DFT results

When the (010) face of tantalum pentoxide (Ta2O5) (Cmmm, no. 65) (6.6 Å film) is calculated with optB88-vdW, the theoretical smallest direct gap is 3.027 eV. Experiment gives bulk Ta2O5 (Amm2) a band gap of 4.0 eV (powder, diffuse reflectance). We ran GGA-PBEsol on the (11-20) surface of Mg2Zn3S5 (R3m) (7.7 Å film) and found that its theoretical smallest direct gap is 2.760 eV. When a 2D sheet of HfSSe (C2/m, no. 12) (1 layer) is calculated with HSE06@PBE, the theoretical smallest direct gap is 1.509 eV. We ran HSE06@PBE on the (111) surface of antifluorite Li2Te (Fm-3m) (11.3 Å film) and found that its theoretical smallest direct gap is 3.762 eV. When the (11-20) face of ordered AlP0.5Sb0.5 (P3m1, no. 156) (8.2 Å film) is calculated with LAK, the theoretical smallest direct gap is 1.661 eV. When bismuth tantalate (BiTaO4) (I4_1/amd, no. 141) is calculated with GGA-PBEsol, the theoretical smallest direct gap is 3.244 eV. Experimentally, BiTaO4 (P-1) has a band gap of 3.06 eV (powder, UV-vis diffuse reflectance). When a sheet of Al2SeS (R3m) (3 layers) is calculated with HSE03, the theoretical smallest direct gap is 3.031 eV. We ran HSE06@PBE on silver sulfide (Ag2S) (Cmcm, no. 63) and found that its theoretical smallest direct gap is 2.302 eV. In the lab, Ag2S (P21/c) shows a band gap of 1.0 eV (300 K). When ordered Sn0.25Si0.25Ge0.5 (I-42d, no. 122) is calculated with LDA, the theoretical smallest direct gap is 0.536 eV. When magnesium oxide (MgO) (Fm-3m, no. 225) is calculated with vdW-DF, the theoretical smallest direct gap is 4.389 eV. Experiment gives it a band gap of 7.7 eV (direct, optical). When a 2D sheet of ordered InSe0.5S0.5 (R3m, no. 160) (3 layers) is calculated with HSE06@PBE, the theoretical smallest direct gap is 1.587 eV. When the (110) face of cubic gallium phosphide (7.8 Å film) is calculated with GGA-PBE, the theoretical smallest direct gap is 1.863 eV. In experiments on bulk GaP (sphalerite, F-43m), the smallest direct gap is 2.9 eV. We ran r2SCAN+rVV10 on a 2D sheet of 1T-hafnium diselenide (2 layers) and found that its theoretical smallest direct gap is 1.742 eV. Measurements on bulk HfSe2 (1T, P-3m1) find a smallest direct gap of 2.02 eV (reflectivity). When the (100) face of ordered Si0.5Ge0.5C (P-4m2, no. 115) (11.0 Å film, hydrogen-capped) is calculated with HSE06@PBE, the theoretical smallest direct gap is 2.892 eV. When a 2D sheet of α-germanium selenide (Pnma, no. 62) (2 layers) is calculated with LDA, the theoretical smallest direct gap is 0.959 eV. Experiment gives GeSe (Pnma) a smallest direct gap of 1.52 eV (nanostructure, 4 layers, diffuse reflectance). When Zn3S2Se (P3m1, no. 156) is calculated with GLLB-SC, the theoretical smallest direct gap is 2.820 eV. When BiAlS3 (P3m1, no. 156) is calculated with LDA, the theoretical smallest direct gap is 1.472 eV. We ran HSE06@PBE on the (001) face of alpha-cristobalite silica (P4_12_12, no. 92) (8.7 Å film) and found that its theoretical smallest direct gap is 5.516 eV. As measured, bulk SiO2 (P42/mnm) has an optical gap of 8.75 eV (single crystal, 290 K, optical absorption threshold). We ran PBEsol+D3(BJ) on Li2GaAlO4 (C2/m, no. 12) and found that its theoretical smallest direct gap is 4.667 eV. We ran PBE0@PBE on a 2D sheet of ordered GeAs0.5P0.5 (Cm, no. 8) (1 layer) and found that its theoretical smallest direct gap is 2.898 eV. We ran rev-vdW-DF2 on a (010)-oriented film of ordered Hf0.5Zr0.5O2 (about 10 Å thick (on the ordered crystal's own axes), with Se for the outermost O) and found that its theoretical smallest direct gap is 2.175 eV. We ran r²SCAN on the (11-20) surface of CaCdGeP2 (P63mc) (4.0 Å film) and found that its theoretical smallest direct gap is 0.807 eV. We ran GGA-PBEsol on the (11-20) surface of ScInAlN3 (P3m1) (7.8 Å film) and found that its theoretical smallest direct gap is 0.345 eV. We ran r²SCAN on the (110) face of t-lanthanum vanadate (10.5 Å film) and found that its theoretical smallest direct gap is 3.256 eV.